Compound	Space group	Case	Functional	Remark	Result	observed
RuCo2IrSi8	Pmmm	-	MACE-MPA-0 (machine-learned potential)	without LO-TO splitting	ω_max(Γ) 361 1/cm	-
Ni2CuSn	Amm2	-	DFT-LDA	-	mean density of states in a window of roughly ±0.2 eV centred on EF 0.611 states/eV per atom	-
GaYN2	R3m	-	DFT (PBEsol)	-	lowest zone-centre optic mode frequency (negative when imaginary) 96.08 1/cm; orientationally averaged electronic relative permittivity εr,∞ 7.535; n_avg (long-wavelength limit, mean over directions) 2.745	-
rocksalt LaSe	-	-	DFT (PBE)	-	atomic volume 28.4 Å^3/atom	volume = 27.65 Å³/atom (diffraction)
rutile SnO2	P42/mnm	biaxial ε∥ = +1.2%, (001) plane	PET-OMat-S+D3(BJ) (machine-learned potential)	without LO-TO splitting	ω_max(Γ) 703 1/cm	unstrained SnO2 (rutile, P42/mnm): highest zone-centre phonon = 776 cm⁻¹ (B2g Raman)
GeSi4C7	P-6	applied [11-20]–[1-100] shear of +1.5%	GFN1-xTB (tight binding)	-	strain-induced change in total energy 1.249 meV atom⁻¹; stress in shear 1.801 GPa	-
Co3NiSi8	C2/m	-	PET-OMat-S (machine-learned potential)	-	atomic volume 12.8 Å^3/atom	-
RuCoSi2	P21	-	DFT (PBEsol)	-	minimum distance from Co to its nearest neighbors 2.305 Å; maximum first-shell bond length around cobalt 2.839 Å	-
cotunnite (PbCl2)	Pnma	biaxial ε∥ = +0.75%, (010) plane	DFT (r2SCAN)	doubtful: the result may have an error that comes from the set-up or the analysis	conduction-band effective mass 1.00 m_e	-
ordered Mg0.5Zn0.5SnO3	R3	-	TASK	-	calculated min. direct gap 3.715 eV	-
Ru3Si2	P-6m2	-	WC	-	mean density of states in a window of roughly ±0.2 eV centred on EF 1.012 states/eV per atom	-
GeSi5N8	Pm	-	PBE0	-	calculated min. direct gap 6.346 eV	-
ordered Ga0.5Al0.5	Pm-3m	-	DFT (PBEsol)	-	calculated VBM–CBM gap 0.00 eV	-
D03 Mn3Ge	-	-	revTPSS	doubtful: it includes the strain energy of another functional's geometry	formation enthalpy -0.23 eV per atom	-
ordered AlP0.4As0.6	R3m	-	PBE+D3(BJ)	-	elastic modulus C13 39.39 GPa; elastic modulus C33 155.8 GPa; elastic modulus C44 38.87 GPa; polycrystalline Poisson's ratio ν (Hill average) 0.262; Vickers hardness HV from an empirical formula 6.681 GPa; longitudinal wave velocity of the polycrystalline aggregate 6.535 km/s	-
Ni6BSi2	P-62m	-	MACE-MPA-0 (machine-learned potential)	-	atomic volume 10.3 Å^3/atom	volume = 10.38 Å³/atom (diffraction)
In2GaP2As	Imm2	-	DFT (PBEsol)	-	orientationally averaged effective hole mass (harmonic average) 0.106 m_e	-
wurtzite SiGe	P63mc	-	DFT (PBE)	-	bulk modulus K 74 GPa	-
ordered Sr0.5Ca0.5Mg2	P63mc	-	DFT (PBEsol)	-	formation enthalpy -0.11 eV per atom	-
cubic perovskite CsCdF3	Pm-3m	applied [001]–[110] shear of +1.2%	DFT (PBE)	-	lowest zone-centre optic mode frequency (negative when imaginary) 71.20 1/cm; orientationally averaged electronic relative permittivity εr,∞ 2.611; n_avg (long-wavelength limit, mean over directions) 1.616	-
Zr2Nb3C2N3	I4mm	biaxial ε∥ = -3%, (100) plane	DFT (r2SCAN)	-	mean density of states in a window of roughly ±0.2 eV centred on EF 0.372 states/eV per atom; strain-induced change in total energy 35.55 meV atom⁻¹; average in-plane normal stress (+ tensile, − compressive) -16.80 GPa	-
CoClBr	-	freestanding sheet	DFT (PBEsol)	doubtful	work function Φ 5.72 eV	-
ScAlO3	R-3	-	HSE03	-	calculated VBM–CBM gap 6.21 eV	-
MnBiSbSe4	-	freestanding sheet	DFT (PBEsol)	-	VBM depth below vacuum 4.85 eV	-